KMo3S3 (P63/m): theory against experiment

### Lattice constant c
| source | value | notes |
|---|---|---|
| DFT (PBEsol) | 4.396 Å | calculated |
| DFT-LDA | 4.367 Å | calculated |
| measured | 4.44 Å | - |
| measured | 4.41 Å | - |
| measured | 4.408 Å | Tl2Mo6Se6 type, powder, X-ray diffraction |
| measured | 4.42 Å | - |

### Lattice constant a
| source | value | notes |
|---|---|---|
| DFT-LDA | 8.51 Å | calculated |
| DFT (PBEsol) | 8.723 Å | calculated |
| measured | 8.82 Å | - |
| measured | 8.76 Å | - |
| measured | 8.72 Å | Tl2Mo6Se6 type, powder, X-ray diffraction |